DFT results

SrMg2N2 (P4mm), -1.5% uniaxial strain along [100], other dimensions held; TPSS; mean electron effective mass 0.24 m_e
MoReSe<sub>4</sub> (R3m), on the lattice of MoReS4; rev-vdW-DF2; mean distance to the nearest neighbour 2.507 Å; mean distance from the Se site to its 3 nearest neighbours 2.509 Å
ordered Hf<sub>0.125</sub>Ti<sub>0.875</sub>Si (Pm); PET-MAD-S 1.6 (machine-learned potential); formation energy -0.80 eV/atom
ordered GeS<sub>0.25</sub>Se<sub>0.75</sub> (Pmc2<sub>1</sub>); HSE06@PBE (remark: doubtful: the step to a band edge, which was taken from another method's bands, may not hold here); calculated band gap 1.23 eV; vs experiment: GeS0.25Se0.75 (alloy, Pnma): band gap 1.27 eV (nanostructure, diffuse reflectance)
OSeTlY (Pmm2), -0.8% biaxial strain in the (010) plane; PBE; calculated smallest direct gap 1.406 eV
Ag<sub>3</sub>Ta (Pm-3m), +1.5% uniaxial strain along [111]; PBE; lattice constant a 4.171 Å; density 11.55 g/cm³; mean distance to the nearest neighbour 2.929 Å; shortest distance from Ag to its first shell of neighbours 2.929 Å; longest distance from Ag to its first shell of neighbours 2.969 Å; mean transverse strain -0.500 %
MoO<sub>6</sub>Re (P4/mmm), at 2.5 GPa; MS2; density of states within about 0.2 eV of the Fermi level 0.157 states/eV per atom
Co (Fm-3m), spins alternating (111) planes; PW91; volume 10.3 Å³/atom; vs experiment: Co (Fm-3m): volume 11.13 Å³/atom (diffraction)
In2AlAs3 (P3m1); PBE; formation energy -0.30 eV/atom
δ-NNb; LDA; bulk modulus 352 GPa; vs experiment: bulk modulus 319 GPa (on a polycrystal)
O<sub>4</sub>SiZn<sub>2</sub> phase II, -1.5% biaxial strain in the (001) plane; HSE06@PBE; calculated band gap 4.78 eV; vs experiment: unstrained O4SiZn2 (willemite, R-3): band gap 5.4 eV
Ag<sub>3</sub>AsO<sub>3</sub> (R3c), -2% biaxial strain in the (0001) plane; PBEsol; lattice constant a 7.844 Å; lattice constant c 10.65 Å; density 7.839 g/cm³; mean distance to the nearest neighbour 1.977 Å; shortest distance from Ag to its first shell of neighbours 2.238 Å; longest distance from Ag to its first shell of neighbours 2.471 Å
ordered Sn<sub>0.5</sub>Si<sub>0.5</sub>O<sub>2</sub> (C2), at 4.5 GPa; PBE+D3(BJ); calculated smallest direct gap 2.799 eV
cubic BaO<sub>3</sub>Ti (Pm-3m), +3% biaxial strain in the (110) plane; PBEsol; calculated band gap 1.46 eV; vs experiment: unstrained BaO3Ti (Pm-3m): band gap 3.41 eV (thermal gap from high-temperature equilibrium conductivity (above 600 C), conductivity minimum vs PO2)
GeN<sub>2</sub>OSi (Cm), -1.5% uniaxial strain along [010]; PBE (remark: doubtful); hole mass (harmonic mean over directions) 2.620 m_e
ClH<sub>2</sub>KO (Cmcm); MACE-MPA-0+D3(BJ) (machine-learned potential); formation energy -1.61 eV/atom